With GFN1-xTB (tight binding), we obtain for trigonal SnSi$_{6}$C (space group P3m1) (pressure: 5 GPa) a theoretical VBM–CBM gap of 0.00 eV.
Calculations on trigonal Pt$_{3}$Au$_{2}$ (space group P$\bar{3}$m1) with GGA-PBEsol yield a V/N of 15.8 Å³ per atom.
Calculations on tetragonal WZn$_{2}$Ag (space group P4/mmm) with r²SCAN yield a V/N of 15.0 Å³ per atom.
With HISS, we obtain for tetragonal BaNiPF (space group P4/nmm) a theoretical VBM–CBM gap of 0.00 eV.
Calculations on tetragonal beryllium selenide (BeSe) (space group P4/nmm) (+0.5% [100] uniaxial strain) with PET-OMAD-S+D3(BJ) (machine-learned potential) (remark: without LO-TO splitting) yield a highest phonon wavenumber at q = 0 (without LO–TO splitting) of 618 1/cm. Measurements on BeSe (F-43m) find a highest zone-centre phonon of 501 cm⁻¹ (film, Raman scattering).
Calculations on VCo3Al2 (space group P4/mmm) (-2.4% uniaxial strain along [001]) with LDA (VWN) yield a DOS within ~0.2 eV of E$_{F}$ of 1.053 states/eV per atom, a spin polarization near the Fermi level of 38.57 % and a largest single-site spin moment (m$_{max}$) of 0.432 μ_B.
With GGA-PBEsol, we obtain for tetragonal V$_{3}$Nb (space group P4/mmm) (lattice parameters set to V$_{3}$W values) a DOS within ~0.2 eV of E$_{F}$ of 1.671 states/eV per atom, a Fermi velocity averaged over the Fermi surface of 3.621 10⁵ m/s, a direction-averaged ω$_{p}$ of 7.801 eV, a basal-plane Drude plasma energy ħω_p of 7.723 eV, an intraband plasma frequency ω$_{p}$ (E ∥ c) of 7.954 eV and a mean ρ$_{0}$ × λ over crystal directions of 3.780 10⁻¹⁶ Ω m².
Calculations on orthorhombic AlB$_{2}$N$_{3}$ (space group Imm2) (-1% [010] uniaxial strain) with optPBE-vdW yield a V/N of 7.4 Å³ per atom.
With HSE, we obtain for Pb2SSe (space group I41/amd) (at 3 GPa) a cell parameter a of 5.974 Å, a c of 11.94 Å, a D$_{calc}$ of 8.190 g/cm³, an average nearest-neighbor distance of 2.933 Å, a distance from sulfur to the closest atom in its first coordination shell of 2.915 Å and a first-shell S bond distance (max.) of 2.988 Å.
Calculations on tetragonal Mn$_{2}$Co$_{4}$In$_{3}$Ga$_{3}$ (space group I4/mmm) with rVV10 yield a net magnetization of 0.42 μB/atom.
Calculations on Hg3Zn2S5 (space group Imm2) with Stillinger-Weber (force field) yield a V/N of 22.9 Å³ per atom.
Calculations on tetragonal Ga$_{2}$Al$_{3}$N$_{5}$ (space group I4/mmm) (shear strain of +2.4% between the [110] and [001] directions) with r²SCAN yield a theoretical smallest direct gap of 3.348 eV. When Ga2Al3N5 (alloy, P63mc) is measured, the band gap is 5.0 eV (film, 10 K, band-edge photoluminescence peak).